Simulation summary

| Crystal | Symmetry | System | Functional | Remark | Result | experiment |
|---|---|---|---|---|---|---|
| YLaAl₂O₆ | P-3m1, #164 | - | SevenNet-0+D3(BJ) (machine-learned potential) | - | Voigt–Reuss–Hill shear modulus 53.08 GPa; VRH-averaged elastic modulus E 143.5 GPa; single-crystal elastic constant C11 186.7 GPa; single-crystal elastic constant C12 131.5 GPa; single-crystal elastic constant C13 145.9 GPa; single-crystal elastic constant C33 267.3 GPa | - |
| LaZn | Pm-3m | - | DFT (LDA) | - | electronic density of states near the Fermi level (within about 0.2 eV) 0.983 states/eV per atom; Fermi velocity averaged over the Fermi surface 4.495 10⁵ m/s | - |
| Mg2GaAl3O8 | Cm | +0.75% uniaxial strain along [010] | DFT-PBEsol | - | V/N 10 Å³ per atom | - |
| WVO4 | Cmmm | spins alternating (010) planes | DFT-PBE | - | crystallographic density Dx 7.631 g/cm³; mean nearest-neighbour distance 1.967 Å | - |
| Pb₃HgS₃Se | Pm, #6 | - | DFT-PBEsol | doubtful: the gap is so narrow that the bands may be inverted | me* 0.38 m₀ | - |
| K₂Ag₂SeTe | P4mm, #99 | +1.6% uniaxial strain along [001] | DFT-PBEsol | - | softest optical mode frequency at q = 0 (negative if unstable) 21.13 1/cm | - |
| Mo₄S₄SeTe₃ | Cm, #8 | - | SevenNet-l3i5+D3(BJ) (machine-learned potential) | without LO-TO splitting | ω_max(Γ) 424 1/cm | - |
| Hf₃As₄ | I-43d, #220 | - | DFT-r2SCAN | - | electronic density of states near the Fermi level (within about 0.4 eV) 0.148 states/eV per atom | - |
| ZnSn₃O₄ | I4mm, #107 | +1% uniaxial strain along [001] | HSEsol | - | calculated bandgap 1.9 eV | - |
| SrCdF₄ | P4/mmm, #123 | - | DFT-r2SCAN | doubtful: it includes the strain energy of another functional's geometry | formation energy per atom -3.4 eV per atom | - |
| zirconium(IV) oxide | P4₂/nmc, #137 | +1% uniaxial strain along [110] | rigid-ion Morse (force field) | doubtful | V/N 11 Å³ per atom | unstrained ZrO2 (P42/nmc): volume = 11.16 Å³/atom (diffraction) |
| Pb2SbTaS6 | C2/m | - | PBE0 | - | calculated bandgap 1.5 eV | - |
| tungsten triselenide | P4/ncc, #130 | - | DFT-PBEsol | - | V/N 28 Å³ per atom | - |
| Zn₂Hg₄S₃Te₃ | P3m1, #156 | - | PET-MAD-S 1.6 (machine-learned potential) | - | formation energy per atom -0.3 eV per atom | - |
| GaCuInO₄ | R3m, #160 | at 7.5 GPa | DFT-PBEsol | - | magnetization M 0.1 μ_B/atom | - |
| CdB₂ZrO₆ | R-3, #148 | +2% biaxial strain in the (0001) plane, other dimensions held | HSE06@PBE | - | calculated direct gap Eg,dir 5.596 eV | - |
| titanium(III) nitride | - | - | DFT-PBEsol | - | electronic density of states near the Fermi level (within about 0.2 eV) 0.401 states/eV per atom; Fermi velocity averaged over the Fermi surface 7.327 10⁵ m/s; Voigt–Reuss–Hill shear modulus 199.4 GPa; VRH-averaged elastic modulus E 489.9 GPa; single-crystal elastic constant C11 640.1 GPa; single-crystal elastic constant C12 131.1 GPa | shear modulus = 173 GPa (Brillouin scattering), Young's modulus = 350 GPa, C11 = 625 GPa (cubic), C12 = 165 GPa (cubic) |
| Cu₃PBi | Pmm2, #25 | - | PET-MAD-S 1.6 (machine-learned potential) | doubtful: it relaxed to a cell whose proportions differ from the given one's by over 8% | Voigt–Reuss–Hill shear modulus 19.23 GPa; VRH-averaged elastic modulus E 53.02 GPa | - |
| PbSi₅Ge₄C₂ | Cm, #8 | +1.5% biaxial strain in the (001) plane | DFT-r2SCAN | - | calculated bandgap 0.0 eV | - |
| anatase TiO2 | I41/amd | at 3 GPa | DFT-PBEsol | - | cell length a 3.765 Å; lattice parameter c 9.450 Å; crystallographic density Dx 3.960 g/cm³; mean nearest-neighbour distance 1.922 Å; shortest O–neighbor distance in the first coordination shell 1.922 Å; longest O bond length in the first coordination shell 1.975 Å | TiO2 (anatase, I41/amd) at ambient pressure: a = 3.78, c = 9.51 Å (single crystal), density = 3.9 g/cm³ (theoretical density) |
| MoAlN₂ | P4/mmm, #123 | - | DFT-PBEsol | without LO-TO splitting | ω_max(Γ) 553 1/cm | - |
| C₇Sn | Cm, #8 | - | DFT-PBEsol | without LO-TO splitting | ω_max(Γ) 1457 1/cm | - |
| In₂Ga₃As₅ | R3m, #160 | - | GFN1-xTB (tight binding) | - | V/N 25 Å³ per atom | - |
| rutile GeO2 | P42/mnm | -2% biaxial strain in the (001) plane | RPBE | - | directionally averaged hole effective mass (harmonic mean) 1.335 m₀; energy relative to the unstrained structure 6.878 meV/atom; ⟨σ∥⟩ (tension positive) -5.718 GPa | - |
| NbSn₃S₈ | R-3m, #166 | - | DFT-PBE | without LO-TO splitting | ω_max(Γ) 328 1/cm | - |
| W3Mo2N5 | Amm2 | +0.8% biaxial strain in the (100) plane | DFT-PBEsol | - | V/N 10 Å³ per atom | - |
| HfAuAl | F-43m, #216 | - | DFT-HSE06 | - | calculated direct gap Eg,dir 1.120 eV | - |
| CoAuGe₂ | Pmn2₁, #31 | -3% uniaxial strain along [100] | PET-OMat-S (machine-learned potential) | - | energy relative to the unstrained structure 1.860 meV/atom; stress along the uniaxial loading direction (positive for tension) -1.190 GPa | - |
| HfTi₂VSi₄ | Pmm2, #25 | at 8 GPa | DFT-r2SCAN | - | longest Ti bond length in the first coordination shell 3.160 Å; volumetric change -5.383 % | - |
| Pd₃Zn₃Al₂ | Pmm2, #25 | at 3 GPa | DFT (LDA) | - | total DOS at the Fermi energy 0.290 states/eV per atom | - |
| B₃NP₂ | P3m1, #156 | -0.75% uniaxial strain along [11-20] | DFT-PBEsol | - | me* 0.41 m₀ | - |
| HfSnTe₂Se₂ | C2, #5 | +0.75% uniaxial strain along [100] | DFT-PBE | - | V/N 39 Å³ per atom | - |